Bi2Te3, 2D slab, isotropic in-plane strain of +1% by PET-OMat-S+D3(BJ) (machine-learned potential) (remark: without LO-TO splitting) → ω_max(Γ) 143 cm^-1
ordered Si0.5Ge0.5 (P-6m2, no. 187), (10-10) biaxial strain, ε = -0.5% by r2SCAN meta-GGA (remark: without LO-TO splitting) → ω_max(Γ) 477 cm^-1; vs experiment: Si0.5Ge0.5 (diamond-type random alloy, Fd-3m): highest zone-centre phonon 490 cm⁻¹ (film, 300 K, Raman scattering)
WNbCSi (R3m, no. 160) by PET-OMAD-S (machine-learned potential) (remark: without LO-TO splitting) → ω_max(Γ) 652 cm^-1
InSe (I4/mcm, no. 140) by DFT (PBEsol) (remark: without LO-TO splitting) → ω_max(Γ) 229 cm^-1; vs experiment: InSe (gamma (layered), R3m): highest zone-centre phonon 227 cm⁻¹ (Raman)
YSc2Ga2N5 (R-3m) by MACE-MPA-0 (machine-learned potential) (remark: without LO-TO splitting) → ω_max(Γ) 587 cm^-1
1T-HfSe2 (P-3m1, no. 164), (0001) biaxial strain, ε = -3% by optB88-vdW (remark: without LO-TO splitting) → ω_max(Γ) 226 cm^-1
zincblende Sn0.5Ge0.5 by CHGNet 0.3.0 (machine-learned potential) (remark: without LO-TO splitting) → ω_max(Γ) 143 cm^-1
Ga3SbAs2 (I-4m2) by PBE+D3 (remark: without LO-TO splitting) → ω_max(Γ) 254 cm^-1
In2Ga2SSe3 (P3m1, no. 156), (0001) biaxial strain, ε = +2% by PBE+D3(BJ) (remark: without LO-TO splitting) → ω_max(Γ) 275 cm^-1
WMoS2Te2 (P-6m2, no. 187), at 6 gigapascals by MACE-MPA-0+D3(BJ) (machine-learned potential) (remark: without LO-TO splitting) → ω_max(Γ) 426 cm^-1
ordered Hg0.8Zn0.2S (R3m, no. 160) by PET-MAD-S 1.6 (machine-learned potential) (remark: without LO-TO splitting) → ω_max(Γ) 317 cm^-1
Hf2SiN4 (Imma) by MACE-MPA-0 (machine-learned potential) (remark: without LO-TO splitting) → ω_max(Γ) 765 cm^-1
RuIr3Si8 (Cmmm, no. 65) by PET-OMat-S (machine-learned potential) (remark: without LO-TO splitting) → ω_max(Γ) 366 cm^-1
Sn2PbSeTe2 (P3m1, no. 156) by DFT (PBE) (remark: without LO-TO splitting) → ω_max(Γ) 136 cm^-1
V2SiN2S2 (P-6m2, no. 187), (0001) in-plane biaxial strain of -2.4%, no out-of-plane cell relaxation by MACE-MPA-0 (machine-learned potential) (remark: without LO-TO splitting) → ω_max(Γ) 832 cm^-1
PdNi (Pmmn, no. 59) by SevenNet-l3i5 (machine-learned potential) (remark: without LO-TO splitting) → ω_max(Γ) 257 cm^-1
Ba3TaTi2O9 (Cmmm, no. 65) by DFT (PBEsol) (remark: without LO-TO splitting) → ω_max(Γ) 680 cm^-1
HgZnS2 (P3m1) by DFT (PBE) (remark: without LO-TO splitting) → ω_max(Γ) 307 cm^-1
Cs2Zn3N2S (P6/mmm) by MACE-MPA-0 (machine-learned potential) (remark: without LO-TO splitting) → ω_max(Γ) 716 cm^-1
Ca2MnVO6 (P4/mmm, no. 123) by PET-OMat-S (machine-learned potential) (remark: without LO-TO splitting) → ω_max(Γ) 626 cm^-1
TlSe-type TlInS2 (I4/mcm), +4.5% shear strain between [001] and [100] by DFT (PBEsol) (remark: without LO-TO splitting) → ω_max(Γ) 331 cm^-1
ordered AlSb0.5As0.5 (P3m1, no. 156) by r2SCAN+rVV10 (remark: without LO-TO splitting) → ω_max(Γ) 366 cm^-1
CdMg2Se3 (P-3m1, no. 164) by RPBE (remark: without LO-TO splitting) → ω_max(Γ) 309 cm^-1
wurtzite MgTe (P63mc, no. 186) by PBE+D3(BJ) (remark: without LO-TO splitting) → ω_max(Γ) 269 cm^-1